## lead cadmium tin selenide PbCdSn2Se4 (Cccm)
DFT (r2SCAN) results
remark: doubtful: it includes the strain energy of another functional's geometry
heat of formation: -0.5 eV per atom

## magnesium iridium germanide MgIr2Ge2 (Pmmn)
MS1 results
remark: doubtful: it includes the strain energy of another functional's geometry
heat of formation: -0.4 eV per atom

## MgCu2SiSSe3 (Cm)
PET-MAD-S 1.6 (machine-learned potential) results
heat of formation: -0.7 eV per atom

## Ti7Te (Fm-3m)
rSCAN results
computed bandgap: 0.0 eV

## TaS2 (R-3m)
rev-vdW-DF2 results
heat of formation: -1.2 eV per atom
expt.: TaS2 (P63/mmc): formation enthalpy = -354 kJ/mol (powder, Kubaschewski's thermochemical tables)

## potassium nickel oxide K3NiO2 (P4_2/mnm), -1% equibiaxial strain in (110)
DFT (PBEsol) results
a: 5.998 angstrom
c lattice constant: 6.837 angstrom
crystallographic density D_x: 2.809 g/cm3
average nearest-neighbor distance: 2.201 angstrom
shortest O nearest-neighbour distance: 1.739 angstrom
maximum distance from O to its first-shell neighbors: 1.747 angstrom

## tin diselenide (P2_1/c)
MACE-MPA-0 (machine-learned potential) results
remark: doubtful: it includes the strain energy of another functional's geometry
heat of formation: -0.3 eV per atom
expt.: SnSe2 (P-3m1): formation enthalpy = -125 kJ/mol (298 K)

## MoReTe4 (P-6m2), at 2 GPa
rev-vdW-DF2 results
volume: 24 Å^3/atom

## HfV2N2 (Immm)
r2SCAN+SOC results
volume: 11 Å^3/atom

## tungsten molybdenum selenide WMo3Se8 (P-6m2)
HSE06+D3(BJ) results
remark: doubtful: it includes the strain energy of another functional's geometry
heat of formation: -0.7 eV per atom

## Co5Al4 intermetallic (I4/mmm), -4.5% equibiaxial strain in (001)
DFT (r2SCAN) results
density of states within about 0.2 eV of the Fermi energy: 0.730 states/eV per atom
spin polarisation of the electronic states near the Fermi level: -44.96 %
largest local spin magnetic moment μ_spin: 1.230 μB

## Ge4SSe2Te (I-42m)
r2SCAN-L results
heat of formation: 0.1 eV per atom

## Zr3Mo5 intermetallic (Im-3m)
hybrid DFT (HSE06) results
remark: doubtful: it includes the strain energy of another functional's geometry
heat of formation: 0.1 eV per atom

## LaPdCuZn (R3m), -1.5% biaxial strain in the (0001) plane
WC results
density of states within about 0.2 eV of the Fermi energy: 0.622 states/eV per atom
average band velocity magnitude at E_F: 4.889 10⁵ m/s

## Cu4Sb4Se3STe4 (Pm), biaxially strained by -3% in the (001) plane, cell otherwise fixed
r2SCANh results
computed E_g^dir: 1.131 eV

## CoNi3SiGe (P-6m2)
DFT (r2SCAN) results
density of states within about 0.2 eV of the Fermi energy: 0.630 states/eV per atom